Computed values

rhombohedral NaLuTe2 in R-3m | PBEsol | incompressibility 33 GPa
L12 Pt3Ag in Pm-3m, +1% uniaxial strain along [110] | optB88-vdW | mean atomic volume 16.2 Å³/atom [experiment: unstrained Pt3Ag (Pm-3m): volume 14.83 Å³/atom (diffraction)]
NH4At in Imm2, +2% biaxial strain in the (001) plane, other dimensions held | r2SCAN | mean nearest-neighbour distance 1.300 Å | shortest At–neighbor distance in the first coordination shell 2.661 Å | maximum first-shell bond length around astatine 2.978 Å
orthorhombic AgCu2Al in Ama2 | PET-MAD-S 1.6 (machine-learned potential) | mean atomic volume 13.6 Å³/atom
Na2GeN2 in I4/mmm, +0.75% biaxial strain in the (100) plane | HSEsol | lowest Γ-point phonon frequency excluding acoustic modes (imaginary reported as negative) 97.47 cm⁻¹
rhombohedral Sr2AuP in R-3m | r2SCAN | calculated direct band gap 0.673 eV
trigonal BaLaCu2Ge2 in P-3m1 | MS2 | DOS within ~0.2 eV of E_F 0.481 states/eV per atom
orthorhombic Ti3TaIr2 in Cmmm | PBEsol | lowest Γ-point phonon frequency excluding acoustic modes (imaginary reported as negative) 105.2 cm⁻¹ | λ 0.358 | 300 K electron mean free path 9.391 nm
rhombohedral RbK4CuSb2 in R-3m | PBEsol | mean atomic volume 35.5 Å³/atom
tetragonal BaAl2S4 in I422 | PET-MAD-S 1.6 (machine-learned potential) | elastic constant C44 22.45 GPa | Poisson's ratio (Voigt–Reuss–Hill average) 0.243 | polycrystalline longitudinal sound velocity 4.701 km s⁻¹ | transverse wave speed c_T in a polycrystalline solid 2.737 km s⁻¹ | Θ_D (elastic) 306.0 K
orthorhombic SrCO3 in Imm2 | HSE06 | calculated E_g 6.31 eV
monoclinic HgZnCdSe3 in Cc, uniaxial strain ε = -1% along [010] | HSE06 | calculated E_g 1.12 eV